HSE predicts that CdHgZn2S4 (space group R3m, #160) (-4.5% uniaxial strain along [11-20]) has a computed Eg^dir of 1.502 eV, a strain-induced change in total energy of 9.873 meV per atom and a σ (uniaxial, tension positive) of -3.108 GPa.
LC-ωPBE+SOC predicts that CsSrInBr6 (space group P312, #149) (on the lattice of CsSrInCl6) has a computed Eg^dir of 9.177 eV.
LAK predicts that KNaTl2I4 (space group P2/m, #10) has a computed Eg^dir of 3.301 eV.
HSE gives RbK2LuBr6 (space group R3, #146) a computed Eg^dir of 5.739 eV.
Measurements on unstrained KTaO3 (Pm-3m) find a smallest direct gap of 4.15 eV (295 K, spectroscopic ellipsometry). PBEsol0 gives KTaO3 (space group Pm-3m) (+1.2% uniaxial strain along [001]) a computed Eg^dir of 4.838 eV.
HISS gives Pb4SnS4Se (space group R-3m, #166) (+1% biaxial strain in the (0001) plane) a computed Eg^dir of 0.736 eV, a strain-induced change in total energy of 1.431 meV per atom and a mean in-plane stress (negative in compression) of 0.871 GPa.
HISS predicts that La4Se3SAt4 (space group Cm, #8) has a computed Eg^dir of 3.631 eV.
rev-vdW-DF2 gives TiSnPtS6 (space group P3m1, #156) (+5.4% shear strain between [1-100] and [11-20]) a computed Eg^dir of 0.385 eV.
vdW-DF-cx gives NaZn2AlS4 (space group I-42m, #121) a computed Eg^dir of 2.544 eV.
HSE12s predicts that GeSi2 (space group I41/amd, #141) has a computed Eg^dir of 1.027 eV.
r²SCAN predicts that InAl3P4 (space group Amm2, #38) has a computed Eg^dir of 1.801 eV.
r²SCAN+D3(BJ)-ATM predicts that B5PAs3Sb (space group R3m, #160) has a computed Eg^dir of 1.759 eV.
r²SCAN+D3(BJ) gives In3GaSe2S2 (space group R3m, #160) (+1.5% uniaxial strain along [11-20]) a computed Eg^dir of 1.004 eV.
TASK gives LiGaSiSe4 (space group I-4, #82) a computed Eg^dir of 3.884 eV.
optB86b-vdW gives AsPTe3 (space group Cm, #8) a computed Eg^dir of 0.341 eV.
HSE predicts that CsLaO2 (space group P63/mmc, #194) has a computed Eg^dir of 4.320 eV.
HSE predicts that LaTaN2Se (space group P4mm, #99) has a computed Eg^dir of 1.467 eV.
HISS+SOC predicts that Mg2SSe (space group R-3m) has a computed Eg^dir of 4.236 eV.
PBE0 gives Ge4SSe2Te (space group R3m, #160) a computed Eg^dir of 1.538 eV.
HSE gives Ge3Si7 (space group Imm2, #44) (+0.5% uniaxial strain along [010]) a computed Eg^dir of 0.961 eV, a strain-induced change in total energy of 0.268 meV per atom and a σ (uniaxial, tension positive) of 0.819 GPa.
TM gives copper tantalum selenide (space group P-43m, #215) (on the lattice of Cu3AsSe4) a computed Eg^dir of 0.901 eV.
PBE0 gives Ba2ZnO3 (space group Cmc21, #36) a computed Eg^dir of 4.144 eV.
HSE predicts that Mg2Ga2O5 (space group R3m, #160) has a computed Eg^dir of 4.235 eV.
evGW0@PBEsol predicts that YAuSe2 (space group C2/m, #12) has a computed Eg^dir of 3.467 eV.